Simulation summary

formula	symmetry	lab value	method	remark	highest zone-center phonon [cm-1]
NaAgAs2Te4	C2/m	-	r²SCAN+rVV10	without LO-TO splitting	194
Nb2TeO7	P21/c, No. 14	-	r²SCAN+D4	without LO-TO splitting	932
TeSeO4	P21, No. 4	-	HSE06+D3	without LO-TO splitting	961
Pb2RaF6	Immm, No. 71	-	r²SCAN+rVV10	without LO-TO splitting	317
Pb2GeF8	C2/m, No. 12	-	r2SCAN	without LO-TO splitting	637
zinc-blende lithium iodide	-	LiI (Fm-3m): highest zone-centre phonon = 144 cm⁻¹ (film, far-infrared transmission)	r²SCAN+rVV10	without LO-TO splitting	272
Ga2PbGeS6	P1, No. 1	-	r²SCAN+rVV10	without LO-TO splitting	424
Pa3LiS8	Amm2, No. 38	-	r²SCAN+rVV10	without LO-TO splitting	397
Ge2SiO6	P-31m, No. 162	-	r2SCAN	without LO-TO splitting	795
CuTlTe	Pnma, No. 62	-	r2SCAN	without LO-TO splitting	192
LuTlSe2	R-3m, No. 166	-	r²SCAN+rVV10	without LO-TO splitting	172
LiScS2	R-3m	-	r2SCAN	without LO-TO splitting	371